| crystal | space group | system | method | remark | mean atomic volume [Å3/atom] | lab value |
|---|---|---|---|---|---|---|
| L12 Pd3Au | - | - | PET-OMat-S (machine-learned potential) | - | 15.9 | - |
| Ag2CuAl | P-6m2 | under 4 GPa | r²SCAN | - | 14.9 | - |
| In2GaAsSb2 | P3m1 | - | GGA-PBEsol | - | 30.5 | - |
| MnFeSb | P-62m | - | GGA-PBEsol | - | 15.0 | - |
| RhSbO4 | I41md | - | GGA-PBEsol | - | 11.2 | - |
| PtSeTe | P3m1 | -2.4% axial strain in the [11-20] direction | GGA-PBEsol | - | 21.7 | - |
| NbMo3S8 | Pmm2 | -1.2% biaxial strain in the (010) plane | r2SCAN+D3(BJ) | - | 17.8 | - |
| LaYAl2O6 | R32 | -1% axial strain in the [0001] direction | SevenNet-l3i5+D3(BJ) (machine-learned potential) | - | 10.5 | - |
| NiAgIn3 | P3m1 | - | GGA-PBE | - | 20.7 | - |
| TiCoPtAl | Pmmm | -1.6% biaxial strain in the (001) plane | MACE-MPA-0 (machine-learned potential) | - | 13.6 | - |
| InGaZnO4 | R3m | - | GGA-PBE | - | 12.1 | - |
| Hf2ZrC3 | Immm | - | PET-OMAD-S (machine-learned potential) | - | 12.4 | - |
| CdZnTe2 | P3m1 | -0.75% uniaxial strain along [11-20] | GGA-PBE | - | 32.7 | - |
| 2H-WSSe | P63mc | - | PBE+D3(BJ) | - | 18.6 | - |
| zinc-blende TiC | F-43m | - | GGA-PBEsol | - | 12.9 | TiC (Fm-3m): volume = 10.13 Å³/atom (diffraction) |
| ordered Sn0.5Ge0.5Te | C2/m | under biaxial strain of -1.5% in the (100) plane | r²SCAN | - | 29.2 | - |
| ordered In0.875Ga0.125As | Pmm2 | - | GGA-PBE | - | 29.3 | - |
| cubic WO3 | - | +0.8% axial strain in the [001] direction | GGA-PBEsol | - | 13.9 | unstrained WO3 (P21/c): volume = 13.22 Å³/atom (diffraction) |
| ordered Hf0.5Zr0.5O2 | P-4m2 | - | GGA-PBE | - | 11.5 | - |
| Cu2BiSbS4 | P21/m | - | GGA-PBE | - | 21.9 | - |
| RuNi2Si6 | P-3m1 | - | r²SCAN | - | 13.6 | - |
| TiSn3S8 | R-3m | - | r²SCAN | - | 22.9 | - |
| Pb2TiMnO6 | Fm-3m | - | SevenNet-l3i5 (machine-learned potential) | not the ground state | 12.3 | - |
| HfPtSi | Pnma | +1.2% biaxial strain in the (001) plane | GGA-PBEsol | - | 16.0 | unstrained HfPtSi (Pnma): volume = 15.91 Å³/atom (diffraction) |